DFT results

orthorhombic Ti2ZrPb3O9 (space group Pmm2, No. 25), biaxially strained by +1% in the (001) plane, cell otherwise fixed; GGA-PBEsol (remark: doubtful); conduction-band effective mass: 1.10 m_e
rhombohedral Bi2TiCd (space group R3m, No. 160); GGA-PBEsol; cell volume per atom: 28 Å³ per atom
monoclinic Pb2Ge2Se3Te3 (space group Cm, No. 8), -1.5% (001) biaxial strain; rVV10; longest Te–neighbour distance in the first coordination sphere: 3.731 Å; perpendicular strain ε⊥ along the (001) normal: 2.300 %
hexagonal In3Ni4Au (space group P-6m2, No. 187); PET-OMat-S (machine-learned potential) (remark: without LO-TO splitting); top zone-centre optical mode: 243 cm-1
rhombohedral Al3ScO6 (space group R3, No. 146); GW (G0W0@PBEsol); calculated minimum direct band gap: 7.917 eV
Ga6PAs5 (space group Cm); GGA-PBE; a: 6.987 Å; b-axis length: 12.10 Å; unit cell dimension c: 6.987 Å; theoretical density: 4.912 g/cc; average nearest-neighbor distance: 2.445 Å; lattice angle β of the conventional cell: 109.4 deg
monoclinic MoNbGe2Si2 (space group Pm, No. 6), -0.75% (001) biaxial strain; r²SCAN; average DOS within approximately ±0.4 eV of the Fermi level: 0.301 states/eV per atom; strain energy per atom: 2.071 meV per atom; average of the two in-plane principal stresses (tension taken as positive): -2.781 GPa
alpha-CaF2, ε_[110] = -0.75%, uniaxial; GGA-PBE; strain energy per atom: 0.241 meV per atom; applied uniaxial stress (σ > 0 for tension): -0.706 GPa
monoclinic TiNa2O3 (space group C2/c, No. 15), ε_[001] = -0.5%, uniaxial; PET-OMAD-S (machine-learned potential); cell volume per atom: 11 Å³ per atom
cubic HfRu2SrO6 (space group Fm-3m, No. 225); GGA-PBEsol; ΔHf: -1.5 eV per atom
MoNbRu2 (space group P4/mmm); PET-MAD-S 1.6 (machine-learned potential); ΔHf: 0.0 eV per atom
Li4H3O3I (space group P21/m); MACE-MPA-0 (machine-learned potential); ΔHf: -1.7 eV per atom
Sn2Ge2SeS2Te (space group Pm), Pm order with 22% unlike pairs; GGA-PBEsol; cell volume per atom: 24 Å³ per atom
monoclinic MoTiTe4 (space group P2_1/m, No. 11), +1.5% (001) biaxial strain; PBE+D3(BJ); average DOS within approximately ±0.4 eV of the Fermi level: 0.461 states/eV per atom; strain energy per atom: 3.789 meV per atom; average of the two in-plane principal stresses (tension taken as positive): 1.757 GPa
ordered Mo0.75W0.25S2, sheet, isotropic in-plane strain of +0.8%; HSE06@PBE; calculated Eg: 2.1 eV
AgInClBr (space group Amm2), -1% uniaxial strain along [100]; HSE06@PBE; calculated minimum direct band gap: 2.698 eV
c-Si; Tersoff (force field); Voigt–Reuss–Hill shear modulus: 51.68 GPa; Young's modulus (Voigt–Reuss–Hill average): 131.8 GPa; elastic stiffness constant C11: 142.5 GPa; elastic stiffness constant C12: 75.38 GPa; elastic stiffness constant C44: 69.02 GPa; isotropic Poisson ratio (VRH): 0.275; vs expt.: shear modulus 67 GPa (polycrystal, 298 K), Young's modulus 169 GPa (along cantilever length), C11 165 GPa (293 K), C12 64 GPa (single crystal, 300 K), C44 79.59 GPa (diamond cubic, single crystal), Poisson's ratio 0.28 (cubic)
monoclinic ordered W0.5Mo0.5 (space group P2/m, No. 10), +1% (001) biaxial strain; PET-OMAD-S (machine-learned potential); strain energy per atom: 4.012 meV per atom; average of the two in-plane principal stresses (tension taken as positive): 4.092 GPa
tetragonal CrCaO4 (space group I4_1/amd, No. 141), -0.75% (001) biaxial strain; GGA-PBE; cell volume per atom: 14 Å³ per atom; vs expt.: unstrained CrCaO4 (I41/amd): volume 13.89 Å³/atom (diffraction)
orthorhombic NiMnCoFe (space group Pmmm, No. 47); PW91; calculated Eg: 0.0 eV
P-AuBr, ε_[100] = -2%, uniaxial; LDA; strain energy per atom: -0.471 meV per atom; applied uniaxial stress (σ > 0 for tension): 0.276 GPa
orthorhombic Hg3SeTe2 (space group C222, No. 21); GGA-PBE; cell volume per atom: 31 Å³ per atom
MgZnO2 (space group R3m), at 6 GPa; GGA-PBEsol; a: 3.188 Å; unit cell dimension c: 31.07 Å; theoretical density: 4.433 g/cc; average nearest-neighbor distance: 1.945 Å; minimum first-shell distance around O: 1.938 Å; longest O–neighbour distance in the first coordination sphere: 1.955 Å
orthorhombic PbSnBa2O6 (space group Cmmm, No. 65), lattice fixed to that of Ba2SnTiO6; r²SCAN; calculated Eg: 0.5 eV
Al3As2Sb (space group I-4m2); GGA-PBE; calculated minimum direct band gap: 1.100 eV
cubic MnAuSi (space group F-43m, No. 216); GGA-PBE; average DOS within approximately ±0.2 eV of the Fermi level: 0.210 states/eV per atom; Fermi velocity averaged over the Fermi surface: 9.461 10⁵ m/s; spin polarization near EF: 93.50 %; largest on-site spin moment: 3.857 μ_B
orthorhombic WTi (space group Cmmm, No. 65), ε_[010] = -1.5%, uniaxial; EAM (force field) (remark: without LO-TO splitting); top zone-centre optical mode: 285 cm-1
SnGeSb4Te8, sheet; SCAN; CBM depth below vacuum: 4.2 eV
tetragonal ordered GeS0.25Se0.75 (space group P4/mmm, No. 123); GGA-PBE; frequency of the lowest Γ-point optical mode (negative values denote imaginary frequencies): -127.0 cm-1
rhombohedral GaScO3 (space group R3c, No. 161); GGA-PBEsol; ΔHf: -2.8 eV per atom
hexagonal NbTiN2 (space group P-6m2, No. 187); GGA-PBE; average DOS within approximately ±0.2 eV of the Fermi level: 0.609 states/eV per atom; Fermi velocity averaged over the Fermi surface: 2.430 10⁵ m/s
trigonal MoTi2N3 (space group P-3m1, No. 164); GGA-PBEsol; average DOS within approximately ±0.2 eV of the Fermi level: 0.506 states/eV per atom